DFT results

Calculations on CuFeHf<sub>2</sub>O<sub>6</sub> [R3] with DFT (PBE) yield a V/N of 12.0 Å³/atom.
With DFT-LDA, we obtain for GaAl3N4 [P-43m] (at 4 GPa) a V/N of 10.4 Å³/atom.
Calculations on SnGe13 [Cm] (-3% biaxial strain in the (010) plane, other dimensions held) with SevenNet-l3i5 (machine-learned potential) yield an energy relative to the unstrained structure of 19.93 meV per atom and a mean in-plane stress σ<sub>∥</sub> (positive = tensile) of -4.729 GPa.
Calculations on Cd<sub>3</sub>HgZn<sub>2</sub>Te<sub>6</sub> [Cm] with r2SCAN meta-GGA yield a theoretical minimum direct band gap of 0.820 eV.
Calculations on zinc-blende mercury(II) selenide [F-43m] with DFT (PBEsol) (remark: without LO-TO splitting) yield a top zone-centre optical mode of 127 cm^-1. Measurements on it find a highest zone-centre phonon of 133 cm⁻¹ (90 K, Raman scattering).
Calculations on NaLiI<sub>6</sub>O<sub>16</sub> [P-4] (ε<sub>biax</sub> = -0.8% in the (100) plane) with DFT (PBE) (remark: doubtful: the cells may differ in a second way, such as a distortion that only some of them made, so their differences needn't come from the stated change) yield a theoretical VBM–CBM gap of 3.09 eV.
Calculations on NbW<sub>3</sub>S<sub>8</sub> [Pmm2] (at p = 8 GPa) with GFN1-xTB (tight binding) yield a V/N of 15.3 Å³/atom.
Calculations on InGaN<sub>2</sub> [P3m1] with DFT (PBEsol) yield a theoretical VBM–CBM gap of 0.31 eV. As measured, In0.5Ga0.5N (alloy, wurtzite, P63mc) has a band gap of 1.75 eV (film, 295 K, optical absorption).
Calculations on Sn<sub>3</sub>Ge<sub>3</sub>N<sub>8</sub> [P-6] with r2SCAN meta-GGA yield an average electron effective mass of 0.18 m_e.
Calculations on CoPdSi<sub>2</sub> [Pmn2<sub>1</sub>] with DFT (PBE) yield a DOS near E<sub>F</sub> (about ±0.2 eV) of 0.338 states/eV per atom.
With DFT (PBEsol), we obtain for SnSi3 [P3m1] (at 1.5 GPa) a DOS near E<sub>F</sub> (about ±0.4 eV) of 0.177 states/eV per atom.
Calculations on Mn<sub>3</sub>Ni<sub>3</sub>Sn<sub>2</sub> [Amm2] with DFT (PBEsol) yield a formation energy from the elements of -0.03 eV per atom.
Calculations on In<sub>2</sub>B<sub>3</sub>N<sub>5</sub> [Imm2] with PBE+D3 yield a V/N of 9.1 Å³/atom.
Calculations on elemental selenium [P3<sub>1</sub>21] with PBEsol+D4 (remark: doubtful: the gap is so narrow that the bands may be inverted) yield an average electron effective mass of 0.05 m_e.
With DFT (PBEsol), we obtain for TiIrSi2 [P21/m] (+1.5% uniaxial strain along [001]) a DOS near E<sub>F</sub> (about ±0.2 eV) of 0.571 states/eV per atom, an energy relative to the unstrained structure of 1.421 meV per atom and a uniaxial tensile stress (negative in compression) of 1.969 GPa.
Calculations on Ga3B2NP4 [R3m] (+6.75% shear strain between [0001] and [11-20]) with DFT (PBEsol) yield an energy relative to the unstrained structure of 13.00 meV per atom and a τ of 4.050 GPa.